revPBE predicts that BaTi$_{4}$O$_{9}$ in Pmmn has a static dielectric constant κ of 86.1. Experiment gives it a static permittivity of 38 (ceramic, at 7 GHz).
DFT-PBEsol predicts that brucite Mg(OH)$_{2}$ has a computed electronic band gap of 4.37 eV.
optB88-vdW gives thiospinel FeCr$_{2}$S$_{4}$ an enthalpy of formation of -0.73 eV atom⁻¹. Measurements on it find a formation enthalpy of -488 kJ/mol (at 298 K, by galvanic cell measurements).
rev-vdW-DF2 gives zinc-blende AlP in F-43m a mean atomic volume of 20.7 Å³/atom.
r2SCANh gives monazite-type SrSeO$_{4}$ a computed electronic band gap of 5.78 eV.
r2SCAN+D4 predicts that Mg$_{2}$Cu in Fddd has a mean atomic volume of 17.6 Å³/atom. In the lab, it shows a volume of 18.22 Å³/atom (diffraction).
r2SCAN+rVV10 gives orthorhombic As$_{2}$O$_{5}$ an a of 4.637 angstrom, a cell length b of 8.389 angstrom and a c-axis length of 8.688 angstrom. When it is measured, a = 4.626, b = 8.449, c = 8.646 Å (diffraction, on the paper's own axes).
LAK predicts that AgPd(IO$_{3}$)$_{3}$ in P$\bar{1}$ has an enthalpy of formation of -0.44 eV atom⁻¹.